* wurtzite CdO: WC volume 16.3 Å³/atom [measured: CdO (Fm-3m): volume 12.95 Å³/atom (diffraction)]
* AlAs, +2.25% [111] uniaxial strain: LAK volume 23.9 Å³/atom [measured: unstrained AlAs (F-43m): volume 22.67 Å³/atom (diffraction)]
* graphite (C) in #194, biaxially strained by +2.4% in the (0001) plane: r2SCAN+rVV10 volume 9.1 Å³/atom [measured: unstrained C (P63/mmc): volume 8.82 Å³/atom (diffraction)]
* tetragonal TaNbC2 in #123: PET-MAD-S 1.6 (machine-learned potential) volume 11.2 Å³/atom
* TiN, at 10 GPa: DFT (r2SCAN) volume 9.2 Å³/atom [measured: TiN (Fm-3m) at ambient pressure: volume 9.51 Å³/atom (diffraction)]
* Sc2In in P63/mmc: PET-OMAD-S (machine-learned potential) volume 22.3 Å³/atom
* hexagonal ReB2 in #194, at 16 GPa: DFT (r2SCAN) volume 8.7 Å³/atom [measured: ReB2 (P63/mmc) at ambient pressure: volume 9.08 Å³/atom (diffraction)]
* 2H-SiC in #186, biaxially strained by +1.6% in the (0001) plane: DFT-PBEsol volume 10.7 Å³/atom [measured: unstrained SiC (P63mc): volume 10.34 Å³/atom (diffraction)]